Within r2SCAN, CaIn2PbBr6 [R3] is found to have a mean electronic relative permittivity of 3.990, a long-wavelength refractive index (mean over directions) of 1.998 and a birefringence (extraordinary less ordinary index) of -0.041.
BaCa2SiO5 [P-42m] was studied in PBEsol, where its mean electronic relative permittivity equals 3.509, its long-wavelength refractive index (mean over directions) equals 1.873 and its birefringence (extraordinary less ordinary index) equals 0.003.
SrCa3O4 [P-43m] was studied in PBEsol, where its mean electronic relative permittivity equals 3.379, its long-wavelength refractive index (mean over directions) equals 1.838 and its birefringence (extraordinary less ordinary index) equals 0.000.
Within r2SCAN, Ca6Te2S3Se [C2] (in the Sr6Te2S3Se lattice) is found to have a mean electronic relative permittivity of 4.859 and a long-wavelength refractive index (mean over directions) of 2.204.
Rb2ZrCl2Br4 [C2/m] (-2% [010] uniaxial strain) was studied in PBEsol, where its mean electronic relative permittivity equals 3.542 and its long-wavelength refractive index (mean over directions) equals 1.882.
LiScNiPb [F-43m] was studied in PBEsol (remark: doubtful), where its mean electronic relative permittivity equals 24.07 and its long-wavelength refractive index (mean over directions) equals 4.906.
ScNbO4 [F-43m] was studied in AM05, where its mean electronic relative permittivity equals 2.570, its long-wavelength refractive index (mean over directions) equals 1.603 and its birefringence (extraordinary less ordinary index) equals 0.000.
CuAl2Se3Br [Cm] (in the CuAl2Se3I lattice) was studied in PBEsol (remark: doubtful), where its mean electronic relative permittivity equals 6.205 and its long-wavelength refractive index (mean over directions) equals 2.491.
Within r2SCAN, Tl4InBr3I2 [C2/m] is found to have a mean electronic relative permittivity of 4.996 and a long-wavelength refractive index (mean over directions) of 2.235.
LiYSTe [P3m1] was studied in r2SCAN, where its mean electronic relative permittivity equals 5.583, its long-wavelength refractive index (mean over directions) equals 2.363 and its birefringence (extraordinary less ordinary index) equals -0.385.
Within r2SCAN, In2P2S2Te3Se3 [P1] (remark: doubtful) is found to have a mean electronic relative permittivity of 7.062 and a long-wavelength refractive index (mean over directions) of 2.657.
Mg2TeSe [P4/nmm] (superlattice, 2/2 stacking) was studied in PBEsol (remark: doubtful), where its mean electronic relative permittivity equals 7.807 and its long-wavelength refractive index (mean over directions) equals 2.794.
Mg2Cd2Hg2TeS5 [C2] was studied in PBEsol (remark: doubtful), where its mean electronic relative permittivity equals 7.123 and its long-wavelength refractive index (mean over directions) equals 2.669.
Within PBEsol, Li2BaI4 [C2/m] is found to have a mean electronic relative permittivity of 3.465 and a long-wavelength refractive index (mean over directions) of 1.861.
Fr2TlInCl6 [Fm-3m] was studied in r2SCAN, where its mean electronic relative permittivity equals 3.153, its long-wavelength refractive index (mean over directions) equals 1.776 and its birefringence (extraordinary less ordinary index) equals 0.000.
Within HLE16, Hg2ZnSSe2 [Imm2] (on the lattice of Cd2ZnSSe2) (remark: doubtful) is found to have a mean electronic relative permittivity of 7.056 and a long-wavelength refractive index (mean over directions) of 2.656.
Within LDA, RbAuC2 [P4_2/mmc] (remark: doubtful: it relaxed to a cell whose proportions differ from the given one's by over 8%) is found to have a mean electronic relative permittivity of 4.568, a long-wavelength refractive index (mean over directions) of 2.137 and a birefringence (extraordinary less ordinary index) of -0.393.
Within PBEsol, CsNaLiF3 [I4mm] is found to have a mean electronic relative permittivity of 2.277, a long-wavelength refractive index (mean over directions) of 1.509 and a birefringence (extraordinary less ordinary index) of -0.004.
In experiments on LaAlO3 (R-3c), the refractive index is 2 (at 1240 nm, spectroscopic ellipsometry). In experiments on LaAlO3 (perovskite, R-3c), the electronic permittivity is 4.51 (single crystal, FTIR reflectivity with factorized TO-LO fit). lanthanum aluminate [P6_3/mmc] was studied in GAM, where its mean electronic relative permittivity equals 3.999, its long-wavelength refractive index (mean over directions) equals 2.000 and its birefringence (extraordinary less ordinary index) equals -0.033.
Within PBEsol, Al4SnO8 [C2/m] is found to have a mean electronic relative permittivity of 3.308 and a long-wavelength refractive index (mean over directions) of 1.819.
BaSrAuAs [F-43m] was studied in PBEsol (remark: doubtful), where its mean electronic relative permittivity equals 23.26 and its long-wavelength refractive index (mean over directions) equals 4.823.
LiIn4F5 [I4/m] was studied in r2SCAN (remark: doubtful), where its mean electronic relative permittivity equals 6.624 and its long-wavelength refractive index (mean over directions) equals 2.574.
BaSr2Sb2 [P-3m1] was studied in PBEsol (remark: doubtful), where its mean electronic relative permittivity equals 9.879, its mean lattice thermal conductivity at 300 K equals 1.542 W/(m K), its lattice thermal conductivity across the c axis at 300 K equals 1.644 W/(m K), its lattice thermal conductivity along the c axis at 300 K equals 1.336 W/(m K), its mean lattice thermal conductivity at 300 K with a single isotope of each element equals 1.544 W/(m K) and its long-wavelength refractive index (mean over directions) equals 3.143.
Within PBEsol, K4Pd2Te3Se [Cm] (remark: doubtful) is found to have a mean electronic relative permittivity of 7.831 and a long-wavelength refractive index (mean over directions) of 2.798.